{"compound": "Rh₅Ag", "space_group": "Cmmm", "method": "r²SCAN+rVV10", "V/N [Å³/atom]": 14.1}
{"compound": "SrSnHf₂O₆", "space_group": "P4/mmm", "method": "SevenNet-0 (machine-learned potential)", "V/N [Å³/atom]": 14.2}
{"compound": "ordered PbS₀.₅Te₀.₅", "space_group": "R3m", "system": "-0.5% biaxial strain in the (0001) plane", "method": "SevenNet-l3i5 (machine-learned potential)", "V/N [Å³/atom]": 30.9}
{"compound": "Na2InAlSe4", "space_group": "I-4", "method": "DFT (r2SCAN)", "V/N [Å³/atom]": 28.2}
{"compound": "BaPbNCl", "space_group": "Pmm2", "system": "at 4.5 GPa", "method": "hybrid DFT (HSE06)", "V/N [Å³/atom]": 24.6}
{"compound": "L21 ZrPd₂In", "method": "WC", "V/N [Å³/atom]": 17.5}
{"compound": "ZrRh4Au4", "space_group": "I4/mmm", "method": "DFT (r2SCAN)", "V/N [Å³/atom]": 16.0}
{"compound": "K₅HCl₄", "space_group": "R3̄m", "method": "DFT (r2SCAN)", "V/N [Å³/atom]": 29.6}
{"compound": "IrSbP", "space_group": "P21/c", "system": "-0.8% biaxial strain in the (001) plane", "method": "DFT (r2SCAN)", "V/N [Å³/atom]": 18.5}
{"compound": "MoW2Al6", "space_group": "C222", "method": "DFT (PBEsol)", "V/N [Å³/atom]": 15.1}
{"compound": "CaCdCu4O6", "space_group": "P21/m", "method": "DFT (r2SCAN)", "V/N [Å³/atom]": 12.0}
{"compound": "TiTa₆Nb₂", "space_group": "P3̄m1", "method": "PET-OMat-S (machine-learned potential)", "V/N [Å³/atom]": 18.2}
{"compound": "Na₃TaF₈", "space_group": "C2/c", "lab value": "volume 12.28 Å³/atom (153 K, diffraction)", "method": "DFT (PBEsol)", "V/N [Å³/atom]": 12.4}
{"compound": "ZrTi₃Co₂Ni₂Ge₄", "space_group": "Pm", "system": "at 3 GPa", "method": "r²SCAN+rVV10", "V/N [Å³/atom]": 13.8}
{"compound": "Ba₂CaTe₃", "space_group": "P3̄m1", "method": "SevenNet-0+D3(BJ) (machine-learned potential)", "V/N [Å³/atom]": 38.1}
{"compound": "spinel MgTi₂O₄", "method": "DFT (PBEsol)", "remark": "doubtful", "V/N [Å³/atom]": 10.7}
{"compound": "Ni₂AuCuIn₈", "space_group": "P422", "method": "vdW-DF2", "V/N [Å³/atom]": 23.7}
{"compound": "RhAlCu2", "space_group": "Pmm2", "system": "-1% biaxial strain in the (001) plane", "method": "SevenNet-0 (machine-learned potential)", "V/N [Å³/atom]": 13.3}
{"compound": "Cs₂RbBiF₆", "space_group": "Fm3̄m", "lab value": "volume 22.96 Å³/atom (diffraction)", "method": "BLYP", "V/N [Å³/atom]": 24.6}
{"compound": "InAl3Sb3As", "space_group": "P3m1", "method": "CAM-B3LYP", "V/N [Å³/atom]": 28.8}
{"compound": "Hg₂Zn₅S₇", "space_group": "R3m", "method": "DFT (PBEsol)", "V/N [Å³/atom]": 20.8}
{"compound": "Sc₆Zn₅In", "space_group": "Cmmm", "method": "DFT (PBEsol)", "V/N [Å³/atom]": 18.7}
{"compound": "Sr₂PtGe", "space_group": "R3m", "method": "DFT-LDA", "V/N [Å³/atom]": 31.0}
{"compound": "Ga₇As₆Sb", "space_group": "R3m", "method": "DFT (r2SCAN)", "V/N [Å³/atom]": 23.6}